{"compound": "YHfAl", "space_group": "P4/nmm", "method": "HSE06", "V/N [Å³/atom]": 24.8}
{"compound": "spinel Ge2SiN4", "method": "r2SCAN", "V/N [Å³/atom]": 9.3}
{"compound": "Hf2Nb2Cu", "space_group": "I4/mmm", "method": "r2SCAN", "V/N [Å³/atom]": 18.3}
{"compound": "MgHgSnPbP4", "space_group": "I-4", "method": "HISS+SOC", "V/N [Å³/atom]": 25.2}
{"compound": "SrCa3Ru4P4", "space_group": "I4mm", "method": "r2SCAN", "V/N [Å³/atom]": 22.1}
{"compound": "Li3BrI2", "space_group": "Imm2", "method": "PBEsol", "V/N [Å³/atom]": 29.2}
{"compound": "Au3Zn", "space_group": "P4/mmm", "experimental value": "Au3Zn (Cmce): volume 16.26 Å³/atom (diffraction)", "method": "LDA", "V/N [Å³/atom]": 15.9}
{"compound": "Al2TaC3", "space_group": "P-3m1", "method": "HSE06", "V/N [Å³/atom]": 10.2}
{"compound": "HfScTa4", "space_group": "F-43m", "method": "r2SCAN", "V/N [Å³/atom]": 20.2}
{"compound": "TiZrCN", "space_group": "R3m", "method": "MACE-MPA-0 (machine-learned potential)", "V/N [Å³/atom]": 11.3}
{"compound": "ordered Zn0.5Cd0.5Se", "space_group": "Cm", "system": "P = 1 GPa", "method": "PET-MAD-S 1.6+D3(BJ) (machine-learned potential)", "V/N [Å³/atom]": 24.7}
{"compound": "MgCdZnTe2Se", "space_group": "C2", "method": "r2SCAN", "V/N [Å³/atom]": 30.1}
{"compound": "YInF4", "space_group": "C2/c", "method": "r2SCAN", "V/N [Å³/atom]": 18.4}
{"compound": "PdSe2", "space_group": "P21/c", "system": "at 3 GPa", "experimental value": "PdSe2 (Pbca) at ambient pressure: volume 21.20 Å³/atom (diffraction)", "method": "PBEsol", "V/N [Å³/atom]": 19.5}
{"compound": "LiMg", "space_group": "P-6m2", "method": "PBEsol", "V/N [Å³/atom]": 21.0}
{"compound": "disilver telluride", "space_group": "P212121", "experimental value": "Ag2Te (P21/c): volume 22.61 Å³/atom (diffraction)", "method": "PBEsol", "V/N [Å³/atom]": 22.0}
{"compound": "In2SeCl4", "space_group": "I4/mmm", "method": "rev-vdW-DF2", "V/N [Å³/atom]": 30.8}
{"compound": "ordered Ge0.5Si0.5C", "space_group": "R3m", "method": "PET-OMAD-S+D3(BJ) (machine-learned potential)", "V/N [Å³/atom]": 11.3}
{"compound": "rutile-type ZrO2", "space_group": "P42/mnm", "experimental value": "ZrO2 (P21/c): volume 11.74 Å³/atom (diffraction)", "method": "PET-OMat-S (machine-learned potential)", "V/N [Å³/atom]": 13.1}
{"compound": "LaGa3", "space_group": "Pmmn", "method": "r2SCAN", "V/N [Å³/atom]": 21.6}
{"compound": "Ga7As4Sb3", "space_group": "R3m", "method": "PBEsol", "V/N [Å³/atom]": 25.2}
{"compound": "ZrPd2", "space_group": "I4/mmm", "method": "MACE-MPA-0 (machine-learned potential)", "V/N [Å³/atom]": 17.8}
{"compound": "CuIn2AsSe2", "space_group": "I-4m2", "system": "(001) biaxial strain, ε = -1.5%", "method": "PBEsol+SOC", "V/N [Å³/atom]": 25.1}
{"compound": "AgNi2InSb", "space_group": "P3m1", "method": "LDA", "V/N [Å³/atom]": 16.2}
{"compound": "Zn2GeSiN4", "space_group": "I-4", "method": "PBEsol", "V/N [Å³/atom]": 10.7}
{"compound": "Ag2SnSTe2", "space_group": "P3m1", "method": "r2SCAN", "V/N [Å³/atom]": 24.3}
{"compound": "ZrSnS4", "space_group": "P3m1", "system": "m/n superlattice, m = 2, n = 2", "method": "rev-vdW-DF2", "V/N [Å³/atom]": 22.9}
{"compound": "V2CoC", "space_group": "R3m", "method": "PET-OMat-S (machine-learned potential)", "V/N [Å³/atom]": 10.9}
{"compound": "ZnInAlSe3S", "space_group": "P1", "method": "HSE06", "V/N [Å³/atom]": 25.4}
{"compound": "ScAlPAs", "space_group": "Cm", "method": "PET-OMat-S (machine-learned potential)", "V/N [Å³/atom]": 24.7}
{"compound": "Cu2IrAg", "space_group": "Pmmm", "method": "PBEsol", "V/N [Å³/atom]": 13.5}
{"compound": "PbB2S4", "space_group": "I422", "method": "PET-OMAD-S (machine-learned potential)", "V/N [Å³/atom]": 18.7}